Simulation summary

rhombohedral NbKO3 (R3m, #160); WC; calculated band gap: 2.3 eV
rhombohedral SnPbSTe (R3m, #160); HSE06; calculated band gap: 0.3 eV
trigonal ordered Ge0.5Si0.5C (P3m1, #156), +2% (0001) biaxial strain, out-of-plane dimension fixed; PBEsol; calculated band gap: 1.6 eV
cubic SnCsCl3; GW (G0W0 from LDA); calculated band gap: 1.6 eV; vs lab value: band gap = 2.83 eV (cubic perovskite, powder, 300 K, UV-visible diffuse reflectance)
trigonal SnZrSSe3 (P3m1, #156), +2.4% (0001) biaxial strain; GW (G0W0 from PBE); calculated band gap: 1.2 eV
monoclinic NbLiO3 (C2/m, #12); PBEsol; calculated band gap: 3.5 eV; vs lab value: NbLiO3 (R3c): optical gap = 3.72 eV (single crystal, undoped)
tetragonal Bi2MnCd (P4/nmm, #129); PBE (remark: not the ground state); calculated band gap: 0.0 eV
rhombohedral SnPbS2 (R-3m, #166); B3PW91; calculated band gap: 0.7 eV; vs lab value: SnPbS2 (Pnma): optical gap = 1.05 eV
Mo2SeTe3 (Pm); LDA; calculated band gap: 0.0 eV
C54 TiSi2 (Fddd), +0.75% uniaxial strain along [100]; PBE; calculated band gap: 0.0 eV; vs lab value: unstrained TiSi2 (Fddd): band gap = 0 eV (a metal, no gap)
orthorhombic BAl3PSbAs2 (Amm2, #38); HSE06@PBE; calculated band gap: 1.6 eV
W2Se3Te (P3m1), +1% biaxial strain in the (0001) plane; HSE06@PBE; calculated band gap: 1.1 eV